First-principles data

[LDA] Ba3Sb2O8 (R-3m), -2.4% (0001) biaxial strain: calculated smallest direct gap = 2.843 eV
[MACE-MPA-0 (machine-learned potential)] Ni6HfAl (P-6m2): volume = 12.2 Å³ per atom
[HSE06] SrMgLaIn (P4mm): elastic constant C13 = 27.12 GPa, elastic constant C33 = 39.52 GPa, elastic constant C44 = 28.46 GPa, Poisson's ratio (Hill average) = 0.265, longitudinal speed of sound in a polycrystal = 3.482 km/s, transverse speed of sound in a polycrystal = 1.970 km/s
[TM] AlNbO4 (Cmmm), -1% biaxial strain in the (100) plane: volume = 10.2 Å³ per atom
[PBEsol] Ba4Sn3O10 (I4/mmm) (remark: doubtful): hole mass (harmonic mean over directions) = 1.382 m_e
[PBEsol] NbMo (Pm-3m): bulk modulus = 235 GPa
[HSE06] Sr4Sb2O (I4mm), -1.2% (001) biaxial strain: calculated band gap = 1.57 eV
[r²SCAN] KScGeBr3Cl3 (P1): volume = 31.7 Å³ per atom
[PBEsol] HfZrIr4Ga2 (Cmmm): bulk modulus = 235 GPa
[r²SCAN] Hg5MnSe2Te4 (P3m1) (remark: not the ground state): net moment = 0.41 μB per atom
[HSE06] AuCuGa2O4 (P-6m2), at 8 GPa: volume = 11.0 Å³ per atom
[HSE06] TaHf2AlB8 (P6/mmm), on the lattice of TaNb2AlB8: density of states within about 0.4 eV of the Fermi level = 0.133 states/eV per atom
[PBEsol] In2Al2PSb3 (P3m1), in the In2Al2PAs3 lattice: density of states within about 0.2 eV of the Fermi level = 0.143 states/eV per atom
[r2SCANh] barium silicofluoride (BaSiF6) (R-3m): calculated smallest direct gap = 9.750 eV
[PBEsol] NaLiAg2HfS4 (P-42m), +1% (001) biaxial strain: volume = 24.3 Å³ per atom
[HSE06] RbBr2 (I4/mmm): lowest optical phonon at the zone centre (negative if imaginary) = 19.61 cm⁻¹
[LDA] GeS (P3m1): lowest optical phonon at the zone centre (negative if imaginary) = 233.8 cm⁻¹
[r²SCAN] HfTiCu (I4mm), uniaxially strained by +3% along [100], zero transverse strain: density of states within about 0.2 eV of the Fermi level = 0.511 states/eV per atom, mean Fermi velocity = 3.393 10⁵ m/s, energy relative to the unstrained cell = 9.079 meV/atom, uniaxial stress, positive in tension = 5.644 GPa
[HSE06] iron palladium (FePd) (I41/amd): density of states within about 0.2 eV of the Fermi level = 0.657 states/eV per atom, spin polarisation near the Fermi level = -65.39 %, largest spin moment on one atom = 3.519 μB [experiment: FePd (CuAuI type, P4/mmm): ordered moment 2.85 μB (for Fe)]
[HSE06+D3] zinc dibromide (ZnBr2) (P-3m1): lowest optical phonon at the zone centre (negative if imaginary) = 74.05 cm⁻¹
[PET-OMat-S (machine-learned potential)] LaCuNiGe2 (I-4m2): bulk modulus = 98 GPa
[PBEsol] W5Cu (Cmmm): longitudinal speed of sound in a polycrystal = 4.694 km/s, transverse speed of sound in a polycrystal = 2.129 km/s, elastic Debye temperature = 288.3 K
[HSE06+D3] 1T-hafnium disulphide (P-3m1), at p = 8 GPa (remark: without LO-TO splitting): top optical phonon = 376 cm⁻¹ [experiment: HfS2 (1T, P-3m1) at ambient pressure: highest zone-centre phonon 340.2 cm⁻¹ (300 K, Raman scattering)]
[MS0] MgZn3O4 (Amm2): calculated smallest direct gap = 1.597 eV [experiment: MgZn3O4 (alloy, P63mc): band gap 3.83 eV (film, optical absorption)]